PBE gives Cd2SeTe (P-4m2) a shear modulus (VRH average) of 14.01 GPa, an E_VRH of 37.57 GPa and a ΔE (vs. R3m phase) of -3.41 meV per atom.
SevenNet-0 (machine-learned potential) predicts that BiAsO4 (I-4) (at 0.5 GPa) has a volume per atom of 24.0 Å3/atom. Experiment gives BiAsO4 (P21/c) at ambient pressure a volume of 13.35 Å³/atom (diffraction).
PBEsol gives Sc₃InAl₂N₆ (P4mm, tetragonal) (+1.6% biaxial strain parallel to (001), zero out-of-plane strain) a theoretical smallest valence-to-conduction band gap at the same k-point of 0.416 eV.
PBE gives GeInSbSe₄ (I4̄m2, tetragonal) a density of states within about 0.2 eV of the Fermi energy of 0.250 states/eV per atom.